DFT results

DFT-PBEsol predicts that cubic Mn (space group No. 229) has a V/N of 10.5 Å^3/atom. Experimentally, Mn (I-43m) has a volume of 12.21 Å³/atom (298 K, diffraction).
DFT-r2SCAN predicts that ZrTi3Ge4Si4 (space group C2) has a V/N of 15.6 Å^3/atom.